Computed values

intermetallic CrFe$_{5}$Ga$_{2}$ [I4/mmm]
functional: r2SCAN meta-GGA
remark: doubtful: it relaxed to a cell whose proportions differ from the given one's by over 8%
C13: 95.94 GPa
C33: 270.5 GPa
C44: 89.30 GPa
largest on-site spin moment: 2.787 μB
VRH Poisson's ratio: 0.322
speed of sound (longitudinal, polycrystalline): 5.309 km s⁻¹

GeAs2Te4 [R3m], R3m order with 30% unlike pairs
functional: rev-vdW-DF2
DOS within ~0.4 eV of E$_{F}$: 0.190 states/eV per atom
relative energy taking the R-3m atomic ordering with 40% unlike-species pairs as zero: -0.996 meV/atom

Mg2GeO4 [Fd-3m], at 7.5 GPa
functional: r2SCAN meta-GGA
reciprocal of the direction-averaged inverse hole effective mass: 0.951 m0

intermetallic FeNi$_{2}$Ga [I4/mmm], in the unit cell of FePt$_{2}$Ga
functional: GGA-PBEsol
DOS within ~0.2 eV of E$_{F}$: 1.071 states/eV per atom
mean Fermi velocity ⟨v$_{F}$⟩: 2.403 10⁵ m/s
spin polarization around the Fermi energy: -55.34 %
largest on-site spin moment: 2.925 μB
MCA energy (positive for easy-axis anisotropy): 0.019 meV/atom
MAE density (easy axis if positive): 0.224 MJ/m³

α-quartz GeO$_{2}$ [P3$_{1}$21]
functional: GGA-PBEsol
C33: 103.0 GPa
C44: 31.00 GPa
VRH Poisson's ratio: 0.235
speed of sound (longitudinal, polycrystalline): 4.059 km s⁻¹
transverse acoustic velocity v$_{T}$ in polycrystalline form: 2.389 km s⁻¹
Debye temperature from elastic wave velocities: 330.0 K
measured: C33 118 GPa (single crystal, Brillouin scattering), C44 37 GPa (single crystal, Brillouin scattering), longitudinal speed of sound 4.1 km/s (α-quartz, polycrystal), transverse speed of sound 2.55 km/s (α-quartz, polycrystal); GeO2 (amorphous): Poisson's ratio 0.192; GeO2 (rutile, P42/mnm): Debye temperature 773.3 K (293 K, from elastic constants, Hill average of single-crystal elastic constants, ultrasonic pulse)

intermetallic Ta$_{2}$Rh$_{2}$GaAl [P-6m2]
functional: optPBE-vdW
DOS within ~0.2 eV of E$_{F}$: 0.555 states/eV per atom

ScBi$_{2}$SeS$_{3}$Cl [Cm], biaxially strained by +0.75% in the (001) plane
functional: PET-OMat-S+D3(BJ) (machine-learned potential)
remark: doubtful: it relaxed to a cell whose proportions differ from the given one's by over 8%
elastic strain energy: 0.927 meV/atom
⟨σ$_{∥}$⟩ (tension positive): 0.849 GPa

In$_{2}$Ga$_{3}$Al$_{2}$P$_{7}$ (indium gallium aluminum phosphide) [R3m]
functional: HSE06 hybrid DFT
calculated smallest direct gap: 2.047 eV

Al$_{5}$Ga$_{3}$P$_{6}$Sb$_{2}$ [Cm]
functional: M08-HX
calculated band gap: 3.2 eV

Al$_{2}$B$_{6}$N$_{5}$P$_{3}$ [P3m1], -2% strain applied along the [1-100] axis
functional: r2SCAN meta-GGA
atomic volume: 9 Å^3/atom

Y$_{3}$PdNiCuAl$_{3}$ [P-6]
functional: r2SCAN meta-GGA
a-axis length: 7.011 Å
unit-cell edge length c: 4.019 Å
density: 5.594 g/cm³
average nearest-neighbor distance ⟨d$_{NN}$⟩: 2.715 Å

Sc$_{5}$AlB$_{2}$N$_{8}$ [P3m1], at a pressure of 3 GPa
functional: r2SCAN meta-GGA
remark: doubtful: two programs disagree under PBEsol
unit-cell edge length c: 20.16 Å